Calculated properties

At the r2SCAN+U level, titanium orthosilicate in P3_121 shows a volume per atom of 15.4 A^3/atom.
At the r2SCAN level, titanium monohydride in P6_3/mmc shows a volume per atom of 9.3 A^3/atom.
At the r2SCAN level, H3PdRb3 in P4/mbm shows a volume per atom of 24.1 A^3/atom.
At the PBE level, KNiP3O9 in R3 shows a volume per atom of 15.3 A^3/atom. Experimentally, it has a volume of 14.58 Å³/atom (diffraction).
According to PBE, platinum manganese in I4_1/amd has a volume per atom of 14.6 A^3/atom. When MnPt (P4/mmm) is measured, the volume is 14.66 Å³/atom (diffraction).
According to r2SCAN, CsNaO in P4/nmm has a volume per atom of 21.4 A^3/atom.
According to r2SCAN+D4, chlorine dioxide in Pbca has a volume per atom of 15.7 A^3/atom.
At the r2SCAN+U level, Ca2CoAlO5 in C2 shows a volume per atom of 11.7 A^3/atom.